Computed values

Q: What does DFT (LDA) give for SnSi3 (100) (space group P2/m, No. 10) (5.7-Å-thick slab passivated with hydrogen)?
A: The EA is 3.8 eV.

In experiments on Ti (P6/mmm), a = 4.63, c = 2.81 Å (ω).
Q: What does DFT (r2SCAN) give for Ti (space group P6/mmm)?
A: The a-axis lattice constant is 4.570 Å and the unit-cell parameter c is 2.825 Å.

Q: What does DFT (PBE) give for PtNiGe2 (space group Pmn21)?
A: The N(E) within ~0.2 eV of EF is 0.332 states/eV per atom.

Q: What does DFT (PBE) give for InGaAsP (010) (space group Pmc21, No. 26) (t_film = 21.5 Å)?
A: The computed bandgap energy is 0.6 eV.

Q: What does DFT (PBE) give for InGaAlN3 (space group P3m1, No. 156)?
A: The V/N is 13 Å³ per atom.

Task: estimate the DFT (PBE) result for W2Mo (110) (space group Cmme, No. 67) (t_film = 3.8 Å).
Answer: work function 4.2 eV

Q: What does DFT (PBE) give for MoNiSi (110) (space group F-43m, No. 216) (t_film = 9.9 Å)?
A: The N(E) within ~0.2 eV of EF is 1.092 states/eV per atom, the degree of spin polarisation around EF is 42.67 % and the largest local spin magnetic moment μ_spin is 0.883 Bohr magnetons.

Q: What does DFT (r2SCAN) give for half-Heusler ScAuSn (remark: doubtful: the gap is so narrow that the bands may be inverted)?
A: The hole effective mass (harmonic mean over directions) is 0.309 mₑ.

Q: What does LAK give for Ag5CuSn6 (space group R-3)?
A: The N(E) within ~0.4 eV of EF is 0.353 states/eV per atom.

Task: estimate the rSCAN result for zinc-blende CdS (110) (space group F-43m, No. 216) (t_film = 8.4 Å) (remark: doubtful: it includes the strain energy of another functional's geometry).
Answer: surface energy per unit area 0.4 J m-2

Q: What does DFT (PBE) give for Te_Cl in matlockite-type BaFCl (space group P4/nmm, No. 129) (on 1 of 8 sublattice sites)?
A: The computed widest gap in the density of states around EF is 3.572 eV and the computed E_LUMO − E_HOMO is 0.214 eV.

Task: estimate the DFT (PBEsol) result for Pt_Fe in L10 NiFe (space group P4/mmm, No. 123) (on 1 of 16 sublattice sites).
Answer: N(E) within ~0.4 eV of EF 0.807 states/eV per atom, degree of spin polarisation around EF -30.87 %, total magnetization of the cell 49.35 Bohr magnetons and largest local spin magnetic moment μ_spin 2.628 Bohr magnetons

Q: What does hybrid DFT (HSE06) give for SnSi5C6 (space group P3m1, No. 156)?
A: The computed widest gap in the density of states around EF is 1.568 eV and the computed E_LUMO − E_HOMO is 1.568 eV.

Task: estimate the DFT (PBEsol) result for Bi_Si (site 1 of 2) in Ta6Ni16Si7 G phase (on 1 of 7 sublattice sites).
Answer: N(E) within ~0.4 eV of EF 0.720 states/eV per atom

As measured, BN (P-6m2) has an optical gap of 5.83 eV (film, 1 layer, UV-vis absorption).
Q: What does DFT (PBEsol) give for a sheet of BN (space group P-6m2) (3 layers)?
A: The computed bandgap energy is 4.3 eV.

Q: What does SevenNet-l3i5+D3(BJ) (machine-learned potential) give for AlIn3P2O10 (space group P1, No. 1) (remark: doubtful: the cell and its end members may not have kept one structure)?
A: The formation energy referenced to the P-1 phases of In2PO5 and Al2PO5 is 11.04 meV per atom.